C14H12N2S4 (P-1) | rVV10 | cell length b 8.942 Å | c-axis length 9.207 Å | crystallographic density D_x 1.590 g/cm^3 | mean NN distance 1.207 Å | shortest C–neighbor distance in the first coordination shell 1.086 Å | largest C–ligand distance in the first coordination shell 1.481 Å
C10H12Br2CuN4O2 (P-1), at p = 4 GPa | r2SCAN+D3(BJ) | cell length b 7.019 Å | c-axis length 11.20 Å | crystallographic density D_x 2.660 g/cm^3 | mean NN distance 1.258 Å | ΔV/V_0 -15.27 %; vs expt.: C10H12Br2CuN4O2 (P-1): a = 3.926, b = 7.471, c = 11.568 Å (single crystal, 123 K, single-crystal X-ray diffraction, on the paper's own axes)
tin monoxide (SnO) (Pmn21), -1.5% equibiaxial strain in (100) | r2SCAN+D3(BJ) (remark: doubtful) | cell length b 5.656 Å | c-axis length 3.985 Å
TlH2N (P21/m), +1.5% equibiaxial strain in (001) | r2SCAN+rVV10 | cell length b 3.544 Å | mean NN distance 1.379 Å | shortest N–neighbor distance in the first coordination shell 1.025 Å | largest N–ligand distance in the first coordination shell 1.025 Å
CuAgSbO3 (Pc) | PBEsol (remark: doubtful) | cell length b 5.901 Å | avg. NN distance at the Sb site (6 neighbors) 2.220 Å
C18H18Br2N2O2 (P-1), at p = 1 GPa | r2SCAN+D3(BJ) (remark: doubtful: two programs disagree under rVV10) | cell length b 8.072 Å; vs expt.: C18H18Br2N2O2 (P-1): a = 4.946, b = 8.66, c = 10.729 Å (single crystal, 296 K, single-crystal X-ray diffraction, on the paper's own axes)
BaIrGa2 (Cmcm) | r2SCAN (remark: doubtful) | cell length b 12.05 Å
C2H6Cd (P21/c) | r2SCAN+D3(BJ) | cell length b 7.469 Å | c-axis length 7.760 Å | crystallographic density D_x 2.632 g/cm^3 | mean NN distance 1.207 Å | interaxial angle β in the conventional cell 117.8 ° | shortest H–neighbor distance in the first coordination shell 1.090 Å
phenanthrene (C14H10) | r2SCAN+D3(BJ) | cell length b 5.900 Å | c-axis length 9.260 Å | crystallographic density D_x 1.307 g/cm^3 | mean NN distance 1.137 Å | interaxial angle β in the conventional cell 96.85 ° | shortest H–neighbor distance in the first coordination shell 1.080 Å; vs expt.: a = 8.458, b = 6.164, c = 9.482 Å (synchrotron powder X-ray diffraction, on the paper's own axes)
Ni2CuSe6 (C2/m), +2% uniaxial strain along [010] | PBEsol | cell length b 3.638 Å
AlVNb2O8 (Cm), without spin polarization | r2SCAN | cell length b 3.817 Å | c-axis length 6.546 Å | crystallographic density D_x 4.489 g/cm^3 | mean NN distance 1.875 Å
Tl4CdHgSe4 (P2/m) | PBEsol (remark: doubtful) | cell length b 4.114 Å
C6H14N8NiO2 (P21/c), at p = 2 GPa | r2SCAN+rVV10 (remark: doubtful) | cell length b 6.501 Å | c-axis length 14.29 Å | ΔV/V_0 -8.444 %; vs expt.: C6H14N8NiO2 (P21/c): a = 5.438, b = 6.677, c = 15.437 Å (single crystal, 100 K, single-crystal X-ray diffraction, on the paper's own axes)
C18H10F2N2O4 (P21/c), at p = 2 GPa | rVV10 (remark: doubtful) | cell length b 3.489 Å | shortest F–neighbor distance in the first coordination shell 1.374 Å | largest F–ligand distance in the first coordination shell 1.374 Å
rokühnite (H4FeO2Cl2) | r2SCAN (remark: doubtful) | cell length b 8.636 Å; vs expt.: a = 7.352, b = 8.561, c = 3.637 Å (298 K, X-ray powder diffraction, on the paper's own axes)
C6F8O4 (P-1), at 4.5 GPa | rVV10 (remark: doubtful) | cell length b 4.795 Å
C42H24N16Te2 (P-1) | r2SCAN+D3(BJ) (remark: doubtful: two programs disagree under rVV10) | cell length b 11.43 Å | c-axis length 12.79 Å
ZnAuAg3 (Cm), ordered Cm structure with 100% unlike-atom pairs | r2SCAN | cell length b 4.060 Å | crystallographic density D_x 11.67 g/cm^3 | mean NN distance 2.791 Å
C7H13Cl2N (P212121), at p = 1 GPa | r2SCAN+D3(BJ) (remark: doubtful: two programs disagree under rVV10) | cell length b 9.215 Å | ΔV/V_0 -6.352 %; vs expt.: C7H13Cl2N (P212121): a = 8.312, b = 9.493, c = 11.608 Å (293 K, diffraction, on the paper's own axes)
C14H12N2O4 (P-1) | r2SCAN+D3(BJ) | cell length b 8.804 Å | c-axis length 9.610 Å | crystallographic density D_x 1.543 g/cm^3 | mean NN distance 1.133 Å | shortest H–neighbor distance in the first coordination shell 1.062 Å | largest H–ligand distance in the first coordination shell 1.085 Å; vs expt.: a = 3.804, b = 8.874, c = 9.876 Å (single crystal, 150 K, single-crystal diffraction, on the paper's own axes)
β-acetonitrile (MeCN), +3% [010] uniaxial strain | HSE06+D3 | cell length b 5.355 Å | c-axis length 7.697 Å | crystallographic density D_x 1.113 g/cm^3 | mean NN distance 1.112 Å | shortest C–neighbor distance in the first coordination shell 1.091 Å | largest C–ligand distance in the first coordination shell 1.155 Å; vs expt.: C2H3N (Cmc21): a = 6.187, b = 5.282, c = 7.887 Å (206 K, diffraction, on the paper's own axes)
Ba4SrCaN2Bi2 (Cmmm) | r2SCAN (remark: doubtful: two programs disagree under PBEsol) | cell length b 11.09 Å | c-axis length 5.547 Å
Sb3Te2S2 (C2/m) | PBEsol (remark: doubtful) | cell length b 4.015 Å | c-axis length 6.400 Å
silica (SiO2) (P21/c), -1.5% equibiaxial strain in (100) | PBEsol (remark: doubtful) | cell length b 4.957 Å | c-axis length 17.18 Å